Task: estimate the HSE06@PBE result for rhombohedral NaNbO₃ (space group R3c).
Answer: calculated band gap 4.69 eV
Measurements on NaNbO3 (Pbcm) find a band gap of 3.4 eV (photoconductivity).

Task: estimate the DFT-LDA result for SrBaTi2O6 (space group P4/mmm).
Answer: calculated band gap 1.69 eV
In the lab, SrBaTi2O6 (alloy, Pm-3m) shows a band gap of 3.46 eV (film, optical absorption edge).